Simulation summary

Compound, Space group, Case, lab value, Theory, Volume [Å³ per atom]
TiNi2In, Fm-3m, +1.5% biaxial strain in the (001) plane, -, LDA, 13.5
beta-Ag2Te, -, -1.5% (001) biaxial strain, "unstrained Ag2Te (P21/c): volume 22.56 Å³/atom (297 K, diffraction)", PBEsol, 21.6
SiO2, P6_422, "ε_[1-100] = +1.5%, uniaxial", unstrained SiO2 (P6222): volume 13.23 Å³/atom (diffraction), BKS (force field), 13.9
BaSc2Zr, P-6m2, -, -, PBE, 29.7
Zn2RuPt, P4/mmm, under 2 GPa, -, PBEsol, 13.4
ordered SnS1.5Se0.5, Pm, -, -, r²SCAN+rVV10, 23.9
MoRu11, R32, -, -, PBE, 13.9
Mo, -, under 1.5 GPa, Mo (Im-3m) at ambient pressure: volume 15.57 Å³/atom (diffraction), CHGNet 0.3.0 (machine-learned potential), 15.8
ordered Cd0.5Zn0.5Te, R3m, -, -, bond-order (force field), 30.7
ordered Mg0.5Zn0.5Al2O4, F-43m, "ε_[001] = -3%, uniaxial", -, MACE-MPA-0 (machine-learned potential), 9.7
yavapaiite-type BaGeP2O8, -, "ε_[100] = -3%, uniaxial", "unstrained BaGeP2O8 (C2/m): volume 12.95 Å³/atom (293 K, diffraction)", CHGNet 0.3.0 (machine-learned potential), 13.4
rock-salt GeC, Fm-3m, -, -, PBEsol, 10.2
ordered SnS0.5Se0.5, R-3m, -, -, PBE, 26.4
Hf6ZrN7, C2/m, -, -, PET-OMat-S (machine-learned potential), 11.7
MnZn2SiO5, P4/nmm, -, -, PBE+U, 11.4
Ge2Si3C3Sn2, P3m1, +1.5% (0001) biaxial strain, -, rev-vdW-DF2, 17.1
fluorite-type PtAl2, -, -, volume 17.20 Å³/atom (diffraction), r²SCAN, 17.2
ordered Ta1.5Nb1.5Si2, Amm2, +1.6% (001) biaxial strain, -, PET-OMat-S (machine-learned potential), 16.3
Nb3AsP2, Imm2, "ε_[100] = +1%, uniaxial", -, PBE, 16.6
ordered Sn0.1Ge0.9, Imm2, -, -, PET-OMAD-S (machine-learned potential), 23.9
Sn5Zn2O7, C2/m, -, -, PBEsol, 16.1
LiNbO2, P3m1, at 6 GPa, LiNbO2 (P63/mmc) at ambient pressure: volume 9.66 Å³/atom (diffraction), PBE+D3(BJ), 9.3
ordered Ga0.6Al0.4P, R3m, -, -, PBE, 20.9
SiSn, P63mc, -, -, PET-MAD-S 1.6 (machine-learned potential), 27.4